Computed values

Crystal	Symmetry	Case	Method	Remark	Result	experiment
LiCeNS	P4/nmm	-	r2SCAN+rVV10	-	volume 16 Å³/atom	-
CdGeP2 chalcopyrite	-	start: r²SCAN	GW (G0W0@r2SCAN)	-	calculated band gap 1.6 eV	band gap = 1.8 eV
GaBS2	P3m1	-	rev-vdW-DF2	-	density 3.46 g/cm³	-
NiCr2Se4	C2/m	-	r²SCAN	-	density 6.04 g/cm³; energy above competing phases 0 meV/atom; cohesive energy 3.80 eV/atom	-
CsCl-type TlCl	-	-	evGW0	-	calculated band gap 3.7 eV	band gap = 3.25 eV (CsCl structure, 4.2 K, indirect, X6+ to R6-)
AgIn5Te8	P-42m	-	Boltzmann equation in r2SCAN+rVV10	-	mean lattice thermal conductivity at 300 K by the Boltzmann equation in r2SCAN 1.80 W/(m K); lattice thermal conductivity in its worst direction at 300 K by the Boltzmann equation in r2SCAN 1.07 W/(m K); ratio of the best direction's lattice thermal conductivity to the worst's at 300 K by the Boltzmann equation in r2SCAN 2.02	thermal conductivity = 1.08 W/(m K) (polycrystal, 295 K, laser flash)
SnTaS2	P63/mmc	-	PBEsol	-	volume 20 Å³/atom	volume = 20.49 Å³/atom (diffraction)
ScCr2Ga	Fm-3m	-	r2SCAN+rVV10	-	electron effective mass 0.71 m_e	-
K3H2	P-3m1	-	rev-vdW-DF2	-	magnetic moment 0.0 μB/atom	-
PbYCuSe3	Cmcm	-	HSE06	-	calculated band gap 2.0 eV	-
Li2Zn3Ga	P63/mmc	-	r2SCAN, for the best-conducting or the mean polarisation	-	energy of the lowest plasmon for the best-conducting or the mean polarisation 12.39 eV	-
KHfS2	R-3m	-	r2SCAN+rVV10, from the optical spectrum	-	plasma energy of the free electrons 4.00 eV	-
NaSbP2Se6	P21	-	r2SCAN+rVV10	-	formation energy -0.4 eV/atom	-
YSeCl	Pmmn	-	r2SCAN+D4	-	volume 29 Å³/atom	-
CsBeCl3	Pm-3m	-	r2SCAN+rVV10	-	volume 22 Å³/atom	-
Tb6MgO6Cl8	P-3m1	-	HSE06	4f levels left out	calculated band gap 5.7 eV	-
K2NbO3(OH)	Pc	-	r²SCAN	-	magnetic moment 0.0 μB/atom	-
B2 NiZn	-	-	r²SCAN	-	density 8.90 g/cm³; energy above competing phases 11 meV/atom; cohesive energy 3.31 eV/atom; states at Fermi level 0.39 per eV per atom	-
AgBiS2	C2/m	-	r²SCAN	-	volume 23 Å³/atom	AgBiS2 (P-3m1): volume = 22.79 Å³/atom (diffraction)
KMgBO3	C2/m	-	r2SCAN, of the electrons alone, at long wavelengths	-	birefringence 0.061; refractive index 1.519	-
ordered Ba0.5Ca0.5ZrO3	P42mc	-	r²SCAN	-	density 5.43 g/cm³; cohesive energy 6.81 eV/atom	-
VB2PO8	P-4	-	r²SCAN	-	magnetic moment 0.0 μB/atom	-
CsGaI4	I222	-	DD-r2SCANH with spin-orbit coupling	-	excess of the least direct gap over the band gap by DD-r2SCANH 0.42 eV	-
KTa3S6	P-62m	-	vdW-DF-cx	-	density 5.52 g/cm³; energy above competing phases -47 meV/atom; states at Fermi level 0.46 per eV per atom	-